Simulation summary

HSE06 predicts that rhombohedral LaFeO3 [R-3c] (-1.2% biaxial strain in the (0001) plane) has a largest local magnetic moment (spin contribution) of 4.181 Bohr magnetons. In the lab, unstrained LaFeO3 (orthorhombic perovskite, Pnma) shows an ordered moment of 4.4 μB (for Fe, neutron diffraction).
MN15-L gives α-oxygen (at 3 GPa) a largest local magnetic moment (spin contribution) of 0.841 Bohr magnetons.
HSE12s gives Mo2InGaO6 [Pm] a largest local magnetic moment (spin contribution) of 1.335 Bohr magnetons.
LAK predicts that BaMnWO6 [P312] (-1% uniaxial strain along [11-20]) has a largest local magnetic moment (spin contribution) of 2.882 Bohr magnetons.
Hartree-Fock gives gamma-nickel(II) orthosilicate (+1.6% biaxial strain in the (110) plane) a largest local magnetic moment (spin contribution) of 1.907 Bohr magnetons, a ΔE vs. the undeformed cell of 6.441 meV/atom and a mean in-plane normal stress in the tension-positive convention of 6.636 GPa. As measured, unstrained Ni2SiO4 (Pnma) has an ordered moment of 2.03 μB (for Ni, 2 K, neutron powder diffraction).
GGA-PBEsol predicts that RbCrS2 [R3m] (+2% biaxial strain in the (10-10) plane) has a largest local magnetic moment (spin contribution) of 2.856 Bohr magnetons, a ΔE vs. the undeformed cell of 6.087 meV/atom and a mean in-plane normal stress in the tension-positive convention of 2.288 GPa.
BEEF-vdW predicts that Rb2MoF4Br2 [I4/mmm] has a largest local magnetic moment (spin contribution) of 1.673 Bohr magnetons.
r²SCAN gives NiCrF6 [R-3] a largest local magnetic moment (spin contribution) of 1.824 Bohr magnetons.
TM gives VMoSe3Te [P3m1] a largest local magnetic moment (spin contribution) of 0.934 Bohr magnetons.
GGA-PBEsol gives CsOsF6 [R-3m] (+1.2% shear strain between [1-100] and [11-20]) a largest local magnetic moment (spin contribution) of 1.587 Bohr magnetons, a ΔE vs. the undeformed cell of 0.061 meV/atom and a τ_shear of 0.086 GPa.
OFR2 predicts that Cs2KMoBr6 [Fm-3m] has a largest local magnetic moment (spin contribution) of 2.430 Bohr magnetons.
RS-DDH predicts that Fr2Mn2BrCl5 [Amm2] (+2.4% uniaxial strain along [100]) (remark: not the ground state) has a largest local magnetic moment (spin contribution) of 4.586 Bohr magnetons.